Computed values

When Co1 Ir2 Mn1 in P4/mmm is calculated with DFT-PBEsol, the a-axis lattice constant is 3.730 Å, the length of lattice vector c is 3.577 Å, the calculated density is 16.63 g/cm³, the mean nearest-neighbour distance is 2.584 Å and the average nearest-neighbor distance around Mn (CN = 12) is 2.602 Å. When Al2 Mg1 Y3 in P4/mmm is calculated with OFR2 (remark: doubtful: it includes the strain energy of another functional's geometry), the formation energy is -0.4 eV per atom. When Co1 Fe1 Sc4 in I422 is calculated with PET-OMat-S (machine-learned potential), the c44 is 6.40 GPa, the highest zone-center phonon frequency of the computed cell is 236.6 1/cm and the Hill-averaged Poisson ratio is 0.399. When monoclinic Ba2BiSbO6 (superlattice with 1/1 periodicity) is calculated with DFT-HSE06, the cell volume per atom is 16 Å³/atom. As measured, Ba2BiSbO6 (C2/m) has a volume of 15.54 Å³/atom (diffraction). We ran PET-OMat-S (machine-learned potential) on Co1 Hf1 In1 Pd1 in P4/nmm and found that its formation energy is -0.5 eV per atom. We ran PET-OMAD-S (machine-learned potential) on B4 Mo1 Nb1 in P6/mmm (superlattice with 1/1 periodicity) and found that its VRH shear modulus G is 176.1 GPa, its E_Hill is 433.2 GPa, its c11 is 530.5 GPa, its c12 is 106.4 GPa, its c13 is 190.0 GPa and its c33 is 377.9 GPa. We ran DFT-r2SCAN on Pt2InGaSi2 in P-4m2 (1 + 1 superlattice) and found that its calculated band gap Eg is 0.0 eV. We ran DFT (LDA) on Ru3 Ta2 Ti2 W1 in P4mm (superlattice with 2/2 periodicity) and found that its electronic density of states near the Fermi level (within about 0.4 eV) is 0.603 states/eV per atom. We ran PBEsol+DMFT on Au3 Hf1 Rh1 Ti1 in P4mm (superlattice with 1/1 periodicity) and found that its max. long-lived d moment (PM state) is 0.332 Bohr magnetons, its largest unscreened (instantaneous) d-shell local moment is 1.633 Bohr magnetons and its quasi-particle mass in units of the bare band mass is 1.205. We ran WC on Al1 Ga1 Te3 in Imm2 (superlattice with 1/1 periodicity) and found that its mh* (harmonic average over directions) is 0.291 m_0. We ran DFT-PBEsol on Mg1 Si1 Zn1 in Pmmn (superlattice with 2/2 periodicity) and found that its calculated density is 3.495 g/cm³, its mean nearest-neighbour distance is 2.567 Å, its a-axis lattice constant is 4.354 Å, its lattice parameter b is 6.138 Å, its length of lattice vector c is 8.375 Å and its average nearest-neighbor distance around Mg (CN = 4) is 2.698 Å. When SrLiP in P-6m2 is calculated with DFT-PBEsol, the calculated band gap Eg is 0.8 eV. When C3 Zn2 in C2/m is calculated with RPA@r2SCAN, the formation energy is 0.6 eV per atom. When VFe2Si in F-43m is calculated with rMS-RPBEl (remark: doubtful), the net magnetic moment μ is 0.6 μB per atom. We ran DFT-r2SCAN on potassium metaaluminate in P6_3/mmc and found that its calculated band gap Eg is 5.3 eV. We ran DFT-PBEsol on B1 C1 Ge1 P1 Ti4 in P3m1 (superlattice with 1/1 periodicity) and found that its electronic density of states near the Fermi level (within about 0.4 eV) is 0.489 states/eV per atom. We ran DFT-PBEsol on Ce1 Cu1 Si1 in P6_3/mmc and found that its net magnetic moment μ is 0.3 μB per atom. Experiment gives it a saturation moment per atom of 0.4 μB (powder, 4.2 K, magnetization to 35 T extrapolated to zero field). We ran mBEEF on a sheet of BSe (two layers, parallel, Se over B) and found that its calculated band gap Eg is 2.9 eV. We ran PET-OMat-S (machine-learned potential) on Cr1 Fe1 In1 Y2 in Pmmm (superlattice with 1/1 periodicity) and found that its cell volume per atom is 22 Å³/atom. We ran DFT-HSE06 on Cd1 K2 Pb1 Rb2 Sn1 Zn1 in Cm (superlattice with 1/1 periodicity) and found that its calculated density is 3.889 g/cm³, its mean nearest-neighbour distance is 3.257 Å, its a-axis lattice constant is 8.606 Å, its lattice parameter b is 11.29 Å, its length of lattice vector c is 6.617 Å and its lattice parameter β (conventional cell) is 91.01 degrees. When Al1 Ga1 S2 Te1 in Pmm2 (superlattice with 2/2 periodicity) is calculated with DFT-HSE06, the average nearest-neighbor distance around Al (CN = 4) is 2.364 Å. When AlB2-type niobium diboride in P6/mmm is calculated with rVV10 (remark: doubtful: it includes the strain energy of another functional's geometry), the formation energy is -0.7 eV per atom. As measured, NbB2 (P6/mmm) has a formation enthalpy of -60 kcal/mol (298 K). We ran TASK on L12 TiPd3 in Pm-3m and found that its electronic density of states near the Fermi level (within about 0.4 eV) is 0.783 states/eV per atom. When ditantalum silicide in I4/mcm is calculated with DFT-r2SCAN, the formation energy is -0.6 eV per atom. Experiment gives it a formation enthalpy of -30.7 kcal/mol (tetragonal). When ordered Hf0.5Ti0.5V3 in P4mm (superlattice with 1/1 periodicity) is calculated with DFT-r2SCAN, the cell volume per atom is 15 Å³/atom. When ordered TlAlPSb0.5As0.5 in Pmm2 (superlattice with 1/1 periodicity) is calculated with MS1 (remark: doubtful: the gap is so narrow that the bands may be inverted), the electron effective mass is 0.04 m_0. We ran PET-OMat-S (machine-learned potential) on ordered Ag2Si0.5Ge0.5STe2 in Cm (superlattice with 1/1 periodicity) and found that its cell volume per atom is 28 Å³/atom. We ran revTPSS on Cd1 In1 Zr6 in F4_132 (superlattice with 2/2 periodicity) (remark: doubtful: the average over energy may be far from the value at the Fermi level itself, and can even change the other way) and found that its electronic density of states near the Fermi level (within about 0.4 eV) is 1.009 states/eV per atom. We ran DFT-PBEsol on Co1 Ge2 Ni1 Zr2 in Pmc2_1 (superlattice with 1/1 periodicity) and found that its formation energy is -0.8 eV per atom. When Pb1 Pd1 S1 in Pca2_1 is calculated with MS2 (remark: doubtful: it includes the strain energy of another functional's geometry), the formation energy is -0.3 eV per atom. When Nb2Ni3 in P4/nmm is calculated with DFT-PBEsol, the electronic density of states near the Fermi level (within about 0.4 eV) is 0.679 states/eV per atom. We ran DFT-HSE06 on ZrNb2N in P4/nmm and found that its cell volume per atom is 15 Å³/atom.